Computed values

crystal & space group & system & lab value & functional & remark & result \\
\hline
GaIn$_3$N$_3$Sb & Amm2 & - & - & hybrid DFT (HSE06) & - & calculated band gap 0.0 eV \\
CuSbU & P6$_3$/mmc & - & - & DFT (PBEsol) & doubtful: this method may have relaxed the cell to another structure than the given one & density 12.22 g/cm³; mean distance to the nearest neighbour 2.789 Å; lattice constant a 4.879 Å; lattice constant c 5.579 Å; mean distance from the Cu site to its 11 nearest neighbours 2.990 Å \\
Ge$_3$Li$_4$Sr & P4/mmm & - & - & DFT (r2SCAN) & - & volume 21 Å³/atom \\
TiIrCuIn & F-43m & on the lattice of ZrIrCuIn & - & PET-OMat-S (machine-learned potential) & - & bulk modulus 103 GPa \\
Pb3P4 & P-43m & - & - & PBEsol+D3 & doubtful: this method may have relaxed the cell to another structure than the given one & formation energy 0.3 eV/atom \\
zinc hexafluorotitanate & Fm$\bar{3}$m & at 8 GPa & - & hybrid DFT (HSE06) & - & calculated band gap 6.6 eV \\
B$_2$Ti$_2$W & P4/mbm & - & - & DFT (PBEsol) & - & lattice constant a 5.984 Å; lattice constant c 3.147 Å; density 8.876 g/cm³; mean distance to the nearest neighbour 2.167 Å \\
ordered Ta$_{0.5}$Nb$_{0.5}$Rh$_3$ & P4/mmm & - & - & DFT (r2SCAN) & - & density of states within about 0.2 eV of the Fermi level 0.490 states/eV per atom \\
CaScSeS & R3m & on the lattice of CaYSeS & - & DFT (LDA) & - & calculated band gap 0.0 eV \\
Ta2MnCuPt12 & I4/mmm & +1% biaxial strain in the (001) plane & - & PET-OMat-S (machine-learned potential) & - & energy relative to the unstrained cell 2.537 meV/atom; mean in-plane stress, positive in tension 2.578 GPa \\
ordered Sc$_2$Se$_{1.5}$Te$_{1.5}$ & R$\bar{3}$m & - & - & HSE06+D3 & - & volume 27 Å³/atom \\
Hg$_2$Pb$_3$SSe$_4$ & R3m & - & - & mTASK & - & hole mass (harmonic mean over directions) 0.525 m_e \\
Cl$_2$F$_3$ISi & Cmce & - & - & MS0 & - & calculated smallest direct gap 3.002 eV \\
O$_9$PbTi$_4$ & C2 & - & - & DFT (PBEsol) & without LO-TO splitting & highest zone-center phonon 842 cm-1 \\
H$_6$InSb & Fm$\bar{3}$m & - & - & DFT (PBEsol) & - & density of states within about 0.2 eV of the Fermi level 0.119 states/eV per atom \\
O$_{12}$Se$_3$W & C2 & +2% uniaxial strain along [001] & - & DFT (PBEsol) & - & volume 10 Å³/atom \\
Hf2TiS4Se2 & Cm & - & - & rev-vdW-DF2 & - & formation energy -1.5 eV/atom \\
Ga$_3$Ge$_2$O$_{14}$Sr$_3$Ta & P321 & +2% biaxial strain in the (0001) plane & - & DFT (PBEsol) & - & energy relative to the unstrained cell 4.981 meV/atom; mean in-plane stress, positive in tension 2.890 GPa \\
CuPt$_5$ & Amm2 & - & - & TPSS & - & density of states within about 0.2 eV of the Fermi level 1.540 states/eV per atom \\
Ca$_4$Hf$_3$O$_{10}$ & I4/mmm & - & - & DFT (PBEsol) & - & volume 14 Å³/atom \\
ordered Zr$_{0.5}$Ti$_{0.5}$TaN$_2$ & Pmm2 & +2% biaxial strain in the (001) plane & - & DFT (r2SCAN) & - & lattice constant a 3.066 Å; lattice constant b 5.571 Å; lattice constant c 5.174 Å; density 10.47 g/cm³; mean distance to the nearest neighbour 2.199 Å; shortest distance from Ti to its first shell of neighbours 2.232 Å \\
GdAuAl4Ge2 & R-3m & - & - & PBEsol+SOC & - & density of states within about 0.2 eV of the Fermi level 0.415 states/eV per atom; largest spin moment on one atom 6.713 μB; largest orbital moment on one atom, in size 0.138 μB \\
C$_{26}$H$_{10}$F$_4$S$_4$ & P2$_1$/c & at 0.5 GPa & - & r2SCAN+D3(BJ) & without LO-TO splitting & highest zone-center phonon 3246 cm-1 \\
graphite (carbon) & P6$_3$/mmc & +1.5% uniaxial strain along [1-100] & unstrained C (graphite, P63/mmc): refractive index 2.5 (at 589 nm) & r2SCAN+rVV10 & - & reflectance at 589 nm 27.13 %; refractive index at 589 nm 2.489; extinction coefficient at 589 nm 1.221; refractive index at 193 nm 0.836; extinction coefficient at 193 nm 0.581 \\
HfNiPt$_2$ & I4/mmm & - & - & DFT (PBEsol) & - & volume 15 Å³/atom \\
FeCo9Ni2 & P3m1 & - & - & DFT (PBEsol) & - & elastic constant C13 123.3 GPa; elastic constant C33 443.9 GPa; elastic constant C44 91.05 GPa; largest spin moment on one atom 2.274 μB; Poisson's ratio (Hill average) 0.301; longitudinal speed of sound in a polycrystal 6.361 km/s \\
AlO$_3$Sr & Pm$\bar{3}$m & - & - & DFT (r2SCAN) & - & volume 11 Å³/atom \\
beta-plutonium(III) oxide & - & +3.6% uniaxial strain along [11-20], other dimensions held & unstrained Pu2O3 (P-3m1): ordered moment 0.6 μB (powder, for Pu, neutron diffraction below the Neel temperature of 19 K) & hybrid DFT (HSE06) & - & largest spin moment on one atom 4.313 μB \\
SSe$_3$TaW & P$\bar{3}$m1 & at 8 GPa & - & r2SCAN+D3(BJ) & - & density of states within about 0.4 eV of the Fermi level 0.323 states/eV per atom; shear modulus (Hill average) 53.56 GPa; Young's modulus (Hill average) 137.0 GPa; elastic constant C11 237.1 GPa; elastic constant C12 77.02 GPa; elastic constant C13 40.52 GPa \\
GdPdSn & P$\bar{6}$2m & on the lattice of GdPdAl & - & HISS & - & density of states within about 0.2 eV of the Fermi level 0.244 states/eV per atom; spin polarisation near the Fermi level 6.05 %; largest spin moment on one atom 7.142 μB \\
strontia & Pm$\bar{3}$m & at 20 GPa & SrO (Fm-3m) at ambient pressure: volume 17.18 Å³/atom (diffraction) & DFT (LDA) & - & volume 12 Å³/atom \\
ordered MgGeSb$_{1.5}$P$_{0.5}$ & C2 & - & - & DFT (r2SCAN) & doubtful & electron effective mass 0.11 m_e \\